{"compound": "trigonal MoVRuC", "space_group": "No. 164", "method": "optB86b-vdW", "volume [Å³ per atom]": 12.1}
{"compound": "tetragonal AgZn2GaTe4", "space_group": "No. 121", "method": "GGA-PBEsol", "θD^el [K]": 205.6}
{"compound": "rhombohedral K5AuBi2", "space_group": "No. 166", "method": "HSE", "volume [Å³ per atom]": 39.3}
{"compound": "rhombohedral KNaBa2Br6", "space_group": "No. 146", "method": "LDA", "volume [Å³ per atom]": 35.3}
{"compound": "tetragonal BaY2O2", "space_group": "No. 139", "method": "r²SCAN", "remark": "without LO-TO splitting", "highest optical phonon frequency at Γ [1/cm]": 498}
{"compound": "Sr2PdZn", "space_group": "R3m", "method": "r²SCAN", "remark": "doubtful", "average band velocity magnitude at EF [10⁵ m/s]": 5.355}
{"compound": "MgV2S4", "space_group": "C2/m", "system": "on the lattice of MgV2Se4", "method": "rev-vdW-DF2", "magnetic moment [μB/atom]": 0.56}
{"compound": "BaPdZnAl", "space_group": "R3m", "method": "r²SCAN", "ρ0λ within the basal plane [10⁻¹⁶ Ω m²]": 10.17, "ρ × λ parallel to the c axis [10⁻¹⁶ Ω m²]": 45.96}
{"compound": "wurtzite-derived Mg2PN3", "expt.": "volume 10.87 Å³/atom (diffraction)", "method": "LDA", "volume [Å³ per atom]": 10.7}
{"compound": "Ba2CuAgCd2S5", "space_group": "Cm", "method": "r²SCAN", "softest optical mode frequency at q = 0 (negative if unstable) [1/cm]": 44.74}
{"compound": "SrB2C2", "space_group": "I4/mcm", "method": "r²SCAN", "formation energy from the elements [eV/atom]": -0.42}
{"compound": "beta-Y2NCl3", "method": "HSE", "formation energy from the elements [eV/atom]": -2.32}
{"compound": "Cd3InAlS6", "space_group": "R3m", "system": "on the lattice of Zn3InAlS6", "method": "GW (G₀W₀@HSE06)", "calculated energy gap [eV]": 1.05}
{"compound": "rhombohedral BiGaF6", "space_group": "No. 148", "system": "(11-20) biaxial strain, ε = -0.5%", "method": "HSE06+BSE", "exciton binding energy (lowest direct state) [eV]": 1.282, "photon energy of the first optically allowed exciton resonance [eV]": 5.309, "n_BSE(589 nm)": 1.708}
{"compound": "V2FeW", "space_group": "P4/mmm", "method": "WC", "volume [Å³ per atom]": 13.0}
{"compound": "Mg6RhAg", "space_group": "I4/mmm", "method": "HSE", "volume [Å³ per atom]": 19.3}
{"compound": "monoclinic CdSbO2F", "space_group": "No. 11", "method": "LDA", "volume [Å³ per atom]": 14.4}
{"compound": "rhombohedral Hf2Mn3Ir", "space_group": "No. 166", "system": "(11-20) biaxial strain, ε = -2%", "method": "optPBE-vdW", "remark": "not the ground state; doubtful", "strain energy Es [meV/atom]": 13.24, "mean biaxial stress (tension positive) [GPa]": -7.191}
{"compound": "tetragonal Y3PdAg2", "space_group": "No. 123", "method": "r²SCAN", "volume [Å³ per atom]": 23.0}
{"compound": "orthorhombic CaLaGa4", "space_group": "No. 44", "method": "vdW-DF-C09", "volume [Å³ per atom]": 21.7}
{"compound": "tetragonal TiPt3", "space_group": "No. 139", "method": "LDA", "DOS within ~0.2 eV of EF [states/eV per atom]": 0.605, "average band velocity magnitude at EF [10⁵ m/s]": 3.294}
{"compound": "rhombohedral Ba2CaZn3O3S3", "space_group": "No. 146", "method": "optPBE-vdW", "bulk modulus [GPa]": 59}
{"compound": "rhombohedral Cd3Zn2S5", "space_group": "No. 160", "method": "PET-MAD-S 1.6 (machine-learned potential)", "direction-averaged lattice contribution to the thermal conductivity at room temperature [W/(m·K)]": 5.727, "κL (⊥ c, 300 K) [W/(m·K)]": 6.436, "κL,c(300 K) [W/(m·K)]": 4.309, "average lattice thermal conductivity of the isotopically pure crystal at room temperature [W/(m·K)]": 5.894}
{"compound": "Rb3TlCl4", "space_group": "I4/mmm", "system": "+1.5% biaxial strain in the (100) plane", "method": "GGA-PBEsol", "softest optical mode frequency at q = 0 (negative if unstable) [1/cm]": -26.75, "average ε∞": 2.835, "long-wavelength index of refraction (isotropic average)": 1.684}
{"compound": "trigonal Ba2NiPt2", "space_group": "No. 164", "method": "HSE", "DOS within ~0.4 eV of EF [states/eV per atom]": 0.600, "GH [GPa]": 12.57, "modulus of elasticity (Hill average) [GPa]": 32.68, "elastic modulus C11 [GPa]": 98.30, "elastic modulus C12 [GPa]": 25.61, "elastic modulus C13 [GPa]": 4.67}
{"compound": "monoclinic GaAl2As2Sb", "space_group": "No. 8", "method": "HSE", "calculated direct gap Eg,dir [eV]": 1.642}
{"compound": "CdPdAu6", "space_group": "I4/mmm", "method": "MS-B86bl", "remark": "doubtful", "DOS within ~0.2 eV of EF [states/eV per atom]": 0.307}
{"compound": "rhombohedral YZnNS", "space_group": "No. 166", "method": "r2SCAN+rVV10", "calculated energy gap [eV]": 1.26}
{"compound": "orthorhombic Al2BN2P", "space_group": "No. 44", "method": "GGA-PBEsol", "remark": "doubtful", "average ε∞": 6.917, "direction-averaged lattice contribution to the thermal conductivity at room temperature [W/(m·K)]": 105.7, "average lattice thermal conductivity of the isotopically pure crystal at room temperature [W/(m·K)]": 106.8, "long-wavelength index of refraction (isotropic average)": 2.630}
{"compound": "rhombohedral Pb2TeBr2", "space_group": "No. 166", "method": "r2SCAN+rVV10+SOC", "electron band mass [m_0]": 0.21}
{"compound": "Cd2Mg4S5Se", "space_group": "R3m", "method": "PBE0", "calculated direct gap Eg,dir [eV]": 3.629, "GH [GPa]": 19.43, "modulus of elasticity (Hill average) [GPa]": 52.40, "elastic modulus C11 [GPa]": 86.34, "elastic modulus C12 [GPa]": 48.07, "elastic modulus C13 [GPa]": 39.60}
{"compound": "GaAl4As3Sb2", "space_group": "R3m", "method": "PET-OMAD-S (machine-learned potential)", "remark": "without LO-TO splitting", "highest optical phonon frequency at Γ [1/cm]": 354}